optB88-vdW gives Ti2Ir2BiSb [P-4m2] a calculated smallest direct gap of 0.865 eV.
PET-OMAD-S (machine-learned potential) predicts that ordered Mg0.5Cd0.5SiSb2 [I-4] has a shear modulus (Hill average) of 18.13 GPa, a Young's modulus (Hill average) of 48.19 GPa, an elastic constant C11 of 63.95 GPa, an elastic constant C12 of 38.41 GPa, an elastic constant C13 of 40.22 GPa and an elastic constant C33 of 57.85 GPa.
DFT-LDA gives PdCuO2 [R-3m] an elastic constant C13 of 171.9 GPa, an elastic constant C33 of 578.7 GPa, an elastic constant C44 of 39.34 GPa, a Poisson's ratio (Hill average) of 0.377, a longitudinal speed of sound in a polycrystal of 5.871 km/s and a transverse speed of sound in a polycrystal of 2.610 km/s.
r²SCAN+D3(BJ) gives Si2STe3 [Cm] a volume of 33.1 Å³/atom.
HSE06 hybrid DFT gives BaSrCaTeO6 [Cm] a calculated band gap of 5.35 eV.
rSCAN gives ZrNiCuIn [F-43m] a density of states within about 0.2 eV of the Fermi level of 0.406 states/eV per atom and a mean Fermi velocity of 4.109 10⁵ m/s.
DFT-LDA gives AgNCO [Cmcm] ((100)-plane biaxial strain: +2%) (remark: doubtful: it relaxed to a cell whose proportions differ from the given one's by over 8%) a calculated band gap of 1.34 eV. In the lab, unstrained AgNCO (Cmcm) shows an optical gap of 4.0 eV (optical).
MS0 predicts that tantalum(IV) carbide [Cmcm] has a volume of 12.1 Å³/atom. Measurements on TaC (Fm-3m) find a volume of 11.04 Å³/atom (diffraction).
r2SCAN meta-GGA predicts that rhombohedral potassium metaniobate [R3m] (uniaxial [1-100] strain of +1.5%) has a lattice constant c of 6.977 Å, a density of 4.566 g/cm³, a mean distance to the nearest neighbour of 2.059 Å, a shortest distance from Nb to its first shell of neighbours of 1.856 Å, a longest distance from Nb to its first shell of neighbours of 2.250 Å and a mean transverse strain of -0.419 %. As measured, unstrained KNbO3 (orthorhombic, Amm2) has a density of 4.617 g/cm³.
DFT (PBEsol) gives thallium(I) orthovanadate [Imm2] (uniaxial [100] strain of +0.75%) a calculated band gap of 2.31 eV.
DFT (PBEsol) predicts that Ga2AlB3N2P4 [Cm] ((001)-plane biaxial strain: +1.5%) has a volume of 13.3 Å³/atom.
DFT (PBEsol) gives Cd4Zn3Se7 [R3m] a formation energy of -0.59 eV/atom.
r2SCAN meta-GGA predicts that Mn2CoSn [F-43m] ((111)-plane biaxial strain: -2%) has a volume of 14.6 Å³/atom.
r2SCAN meta-GGA gives Ga3AlPAs3 [Pmm2] (+1.5% biaxial strain in the (001) plane) a lowest optical phonon at the zone centre (negative if imaginary) of 74.01 cm⁻¹.
SCAN gives Fe3PdC [Pm-3m] a density of states within about 0.2 eV of the Fermi level of 0.649 states/eV per atom, a spin polarisation near the Fermi level of -66.14 % and a largest spin moment on one atom of 2.865 μB.
PET-OMat-S (machine-learned potential) predicts that ordered Mg0.75Cd0.125Zn0.125 [I4/mmm] (remark: without LO-TO splitting) has a highest zone-center phonon of 227 cm-1.
r2SCAN meta-GGA gives ordered Mg2In0.5Ga0.5PN4 [Pm] a lowest optical phonon at the zone centre (negative if imaginary) of 126.1 cm⁻¹, a mean electronic relative permittivity of 4.525 and a long-wavelength refractive index (mean over directions) of 2.127.
r²SCAN+SOC predicts that Ti2ZrC [P6_3/mmc] has a density of states within about 0.2 eV of the Fermi level of 0.625 states/eV per atom.
DFT (PBEsol) predicts that Pt4Zn6LiAu [I4/mmm] has a formation energy of -0.49 eV/atom.
PET-OMAD-S (machine-learned potential) predicts that ordered In0.5Al0.25Ga0.25As0.5Sb0.5 [Pm] (+3% biaxial strain parallel to (001), zero out-of-plane strain) (remark: without LO-TO splitting) has a highest zone-center phonon of 303 cm-1.
RPA@r²SCAN predicts that Ba2IBr3 [P-4m2] has an energy of mixing from BaI2 and BaBr2 in the Fm-3m structure of 20.46 meV/atom.
r²SCAN+D3(BJ)-ATM predicts that silver thioaluminate [P-4m2] (at a pressure of 1.5 GPa) has a volume of 20.5 Å³/atom. Experimentally, AgAlS2 (P3m1) at ambient pressure has a volume of 18.14 Å³/atom (diffraction).
r²SCAN+D4 gives Ga4Al2P3As3 [P-4m2] a volume of 21.3 Å³/atom.
DFT (PBEsol) predicts that ordered MgGe0.5Si0.5N2 [I-4] has a calculated band gap of 3.37 eV.